- platinum(IV) bromide (space group P2_1/c): r²SCAN+rVV10 density ρ 6.06 g/cm^3, decomposition energy (negative if stable) 7 meV/atom, cohesive energy E_c 2.72 eV per atom [experiment: PtBr4 (Pbca): cohesive energy 2.43 eV per atom (heats of formation)]
- AgLiB2O4 (space group P1): r²SCAN+rVV10 average sound velocity v_m 2.44 km/s, longitudinal sound velocity along the fastest direction 8.02 km/s, slowest speed of sound in any crystal direction 1.16 km/s, acoustic impedance Z (polycrystal) 20.6 MRayl, Cahill minimum thermal conductivity κ_min at 300 K 1.08 W m⁻¹ K⁻¹
- AlPt2Li (space group Fm-3m): r2SCAN formation energy -0.99 eV per atom
- barium nickel tungstate (space group Fm-3m): r²SCAN+rVV10 net magnetization 0.00 Bohr magnetons per atom
- CuSiO2F2 (space group P2_1/m): r²SCAN+rVV10 computed E_g 1.65 eV
- La3RbO5 (space group R3m): r2SCAN mean atomic volume 18.3 Å3/atom
- HBO (space group Pca2_1): HSE06 computed minimum direct energy gap 8.65 eV
- FeBa2P2 (space group Ibam): r2SCAN mean atomic volume 28.0 Å3/atom
- LiEu3N2 (space group R-3m): PBEsol Hubbard-I f-to-conduction-band excitation energy 6.5 eV
- NaPdCrF6 (space group R3): r²SCAN+rVV10 (remark: the magnetic order is undecided) net magnetization 0.11 Bohr magnetons per atom
- GaLi3B2O6 (space group I-42d): DD-r²SCANH with spin-orbit coupling E_g^dir − E_g (DD-r2SCANH) 0.25 eV
- aluminum arsenite (space group R-3): r2SCAN mean atomic volume 13.1 Å3/atom
- WBe2C2 (space group P63/mmc): r2SCAN formation energy -0.22 eV per atom
- Mg2Ba3Sb2Te2 (space group R-3m): HSE06 net magnetization 0.00 Bohr magnetons per atom
- ZnSeO3 (space group Pnma): PBE density ρ 5.30 g/cm^3, decomposition energy (negative if stable) 65 meV/atom, cohesive energy E_c 3.63 eV per atom [experiment: ZnSeO3 (orthorhombic): density 4.75 g/cm³ (calculated from X-ray cell)]
- CeLaSb (space group I4/mmm): r2SCAN maximum local moment m_max 1.25 μB, μ_0M_s 0.14 T, magnitude of the spin polarization at the Fermi level 2 %, energetic preference for ferromagnetism over the lowest-lying alternative ordering 9 meV per magnetic atom
- Sr2MgReO6 (space group C2/m): PBE net magnetization 0.10 Bohr magnetons per atom
- vanadium nitride (space group P6_3/mmc): r2SCAN mean atomic volume 8.8 Å3/atom [experiment: VN (Fm-3m): volume 8.79 Å³/atom (diffraction)]
- Bi2PbYb2Li5 (space group I4mm): r²SCAN+rVV10 computed E_g 0.00 eV
- Li5Cu2O7(O2)3 (space group P1): PBE mean atomic volume 10.9 Å3/atom
- KMo3As3 (space group P63/m): r²SCAN+rVV10 net magnetization 0.00 Bohr magnetons per atom
- CrBa2KTe5 (space group Amm2): r²SCAN+rVV10 formation energy -1.27 eV per atom
- N2IO6Br (space group P1): r²SCAN+D4 formation energy -0.16 eV per atom
- NbPrBa2O6 (space group P2_1/c): r²SCANh (remark: 4f levels left out) computed minimum direct energy gap 4.45 eV
- ReCl2 (space group R-3m): r2SCAN computed E_g 0.00 eV
- NiCr3 (space group P4/mmm): r2SCAN B_0 128 GPa
- Ba4MnOS4 (space group P4/nmm): r2SCAN maximum local moment m_max 4.19 μB, μ_0M_s 0.00 T, energetic preference for ferromagnetism over the lowest-lying alternative ordering -25 meV per magnetic atom
- MnCa2SbO6 (space group P-1), double counting: following, kelvin: 600: PBEsol+DMFT at 600 K proportion of states on the magnetic ions at that gap's poorer edge 59 %
- YLiTe2 (space group Fd-3m): r2SCAN computed E_g 1.31 eV
- Li4BrCl3 (space group Pm-3m): r2SCAN G 22.1 GPa, elastic modulus 54 GPa
- InSnCl3 (space group Pna21): HSEsol net magnetization 0.00 Bohr magnetons per atom
- Mn3TiSb4 (space group P6_3/mmc): r2SCAN formation energy -0.29 eV per atom